First-principles data

Task: estimate the TM result for a N dopant on an O site in barium gold oxide (BaAuO2) (P63/mmc) (1 in 16).
Answer: density of electronic states g(E) within roughly 0.4 eV on either side of the Fermi level 1.095 states/eV per atom

Task: estimate the PBEsol result for Ni8CuAu2 (C2/m).
Answer: volumetric mass density 11.96 g/cm3, average distance from each atom to its closest neighbor 2.469 Å, lattice parameter along the a axis 8.064 Å, unit-cell parameter b 3.589 Å, cell length c 9.205 Å and lattice angle β of the conventional cell 105.0 °

Q: What does PBEsol give for the (010) surface of SrYCuSe3 (P21/m) (8.1 Å film)?
A: The surface formation energy is 0.75 J/m².

Q: What does r²SCAN+SOC give for the (100) surface plane of LaIrPdGa2 intermetallic (P4/nmm) (4.3 Å film) (remark: doubtful)?
A: The density of electronic states g(E) within roughly 0.2 eV on either side of the Fermi level is 0.464 states/eV per atom.

Task: estimate the r2SCAN result for a Co dopant on a Cu site in rhombohedral β-CuCNS (12.5% Co).
Answer: theoretical largest eigenvalue gap in the neighborhood of the Fermi level 0.815 eV and theoretical HOMO-LUMO energy gap ΔE_HL 0.000 eV
When undoped CuCNS (beta, hexagonal (rhombohedral), R3m) is measured, the band gap is 3.6 eV (powder, UV-visible absorption).

Q: What does PET-OMat-S (machine-learned potential) give for a Pt dopant on a Pd site in PdCo3SiGe3 (Cm) (1 in 4)?
A: The ΔE_sub is -0.03 eV.

Q: What does SevenNet-0 (machine-learned potential) give for a neutral Au-on-vanadium antisite defect in hafnium vanadium gold carbide (Hf2VAuC) (P4/mmm) (30-atom cell, from the pure elements)?
A: The E_f is 0.55 eV.

Q: What does PBEsol give for the (010) surface of AgTl2CrCl6 (C2/m) (6.9 Å film)?
A: The average distance from each atom to its closest neighbor is 2.513 Å, the height difference between the highest and lowest nuclei in the film is 6.573 Å and the shortest interatomic distance is 2.270 Å.

Task: estimate the r2SCAN result for a Cl dopant on a B site (9-fold site) in tantalum boride (Ta3B4) (Immm) (1 in 20).
Answer: ΔE_sub 6.41 eV

Task: estimate the r²SCAN+SOC result for the (001) surface of La2GaTe (Cmcm) (13.1 Å film).
Answer: workfunction 2.72 eV

Q: What does PBEsol give for the (10-10) surface plane of Hf3Au2CuAl3 intermetallic (P-62m) (5.8 Å film)?
A: The density of electronic states g(E) within roughly 0.2 eV on either side of the Fermi level is 0.888 states/eV per atom.

Task: estimate the WC result for a slab model of the (110) surface of OsAl intermetallic (about 11 Å thick).
Answer: density of electronic states g(E) within roughly 0.2 eV on either side of the Fermi level 0.890 states/eV per atom

Q: What does SCAN+rVV10 give for Sr3Ca3Sn10 intermetallic (C2) (remark: doubtful: it includes the strain energy of another functional's geometry)?
A: The E_form is -0.64 eV atom⁻¹.

Q: What does HSE06 give for a Te dopant on a Cl site (site 2 of 2) in Rb4AuICl2 (P2/m) (1 in 8)?
A: The lattice parameter along the a axis is 8.629 Å, the unit-cell parameter b is 4.974 Å, the cell length c is 8.591 Å, the average distance from the dopant site to its 6 nearest neighbors is 3.659 Å and the relative change in mean atomic volume is 2.345 %.

Task: estimate the PBEsol result for a neutral Si vacancy (next to 5 Si, 2 Ti, 2 W and 1 Zr) in zirconium titanium tungsten silicide (ZrTiW2Si8) (C222) (24-atom cell).
Answer: density of electronic states g(E) within roughly 0.4 eV on either side of the Fermi level 0.322 states/eV per atom

Q: What does r2SCAN give for sodium orthogermanate (Na4GeO4) (P-1)?
A: The lattice parameter along the a axis is 5.664 Å, the unit-cell parameter b is 5.673 Å and the cell length c is 8.563 Å.
Measurements on it find a = 5.688, b = 5.701, c = 8.583 Å (single crystal, single-crystal X-ray diffraction, on the paper's own axes).

Q: What does HISS give for the (010) surface plane of barium bismuth oxide (Ba5Bi2O2) (C2/m) (8.3 Å film)?
A: The theoretical bandgap energy is 0.22 eV.

Task: estimate the PBEsol result for MgHgS2 (Cm).
Answer: E_form -0.81 eV atom⁻¹

Q: What does HSE06 give for a Lu dopant on a Sn site in A15 Ta3Sn (1 in 8)?
A: The ΔE_sub is 2.07 eV.

Task: estimate the SG4 result for Sb2Ge2O7 (C2/m).
Answer: hole eff. mass (directional harmonic avg.) 1.324 mₑ

Q: What does mBEEF give for the (110) surface of MgNi2Al (P4/mmm) (8.1 Å film)?
A: The density of electronic states g(E) within roughly 0.2 eV on either side of the Fermi level is 0.584 states/eV per atom.

Task: estimate the r²SCAN+D3(BJ)-ATM result for a P dopant on a C site (next to 6 Ti) in zirconium titanium carbide (ZrTi3C2) (P-3m1) (1 in 12).
Answer: ΔE_sub -0.09 eV

Q: What does PBEsol give for a neutral Pt vacancy (next to 4 Si, 1 Ti and 3 Zr) in ZrTiPt2Si2 (R3m) (24-atom cell, from the pure elements)?
A: The E_f is 2.61 eV.

Q: What does WC give for a Ti dopant on a Zr site (site 1 of 2) in hafnium zirconium nitride (HfZr4N5) (I4/mmm) (25% Ti)?
A: The density of electronic states g(E) within roughly 0.4 eV on either side of the Fermi level is 0.360 states/eV per atom.

Q: What does r2SCAN give for Ti4FeRu3Al8 intermetallic (P-43m)?
A: The hole eff. mass (directional harmonic avg.) is 0.782 mₑ and the enthalpy of mixing ΔH_mix from the F-43m end members TiRuAl2 and TiFeAl2 is 1.972 meV per atom.

Task: estimate the PBEsol result for a Co dopant on a Fe site in lithium strontium iron nitride (LiSr2Fe2N3) (C2/c) (1 in 8) (remark: doubtful: the moment doesn't fit the electron count, so bands are partly filled on this k-mesh).
Answer: density of electronic states g(E) within roughly 0.4 eV on either side of the Fermi level 0.403 states/eV per atom, spin polarization near the Fermi level 5.08 %, total spin moment m_s of the cell 1.756 μ_B and maximum spin magnetic moment on a single atom 1.636 μ_B

Task: estimate the HSE12 result for the (100) surface plane of germanium oxide (GeO2) (Pnma) (9.7 Å film).
Answer: E_vac − E_CBM 3.38 eV

Task: estimate the LDA result for a neutral Ga vacancy in a sheet of RhGaSe3 (20-atom cell).
Answer: E_vac − E_CBM 5.56 eV

Q: What does BEEF-vdW give for Al5GaSi6P6 (Cm)?
A: The theoretical bandgap energy is 1.32 eV.

Task: estimate the HISS result for a slab model of the (100) surface of yttrium indium gallium nitride (YInGaN3) (about 11 Å thick (on the ordered crystal's own axes), with P for the outermost N) (remark: doubtful: this k-mesh is coarse for a metal).
Answer: E_vac − E_VBM 6.07 eV

Q: What does LDA give for a Pd dopant on a Co site in cobalt aluminum silicide (CoAlSi) (P21/m) (1 in 12)?
A: The density of electronic states g(E) within roughly 0.4 eV on either side of the Fermi level is 0.456 states/eV per atom.

Task: estimate the rev-vdW-DF2 result for the (11-20) surface plane of aluminum bismuth sulfide (AlBiS2) (R-3m) (8.7 Å film).
Answer: density of electronic states g(E) within roughly 0.2 eV on either side of the Fermi level 0.234 states/eV per atom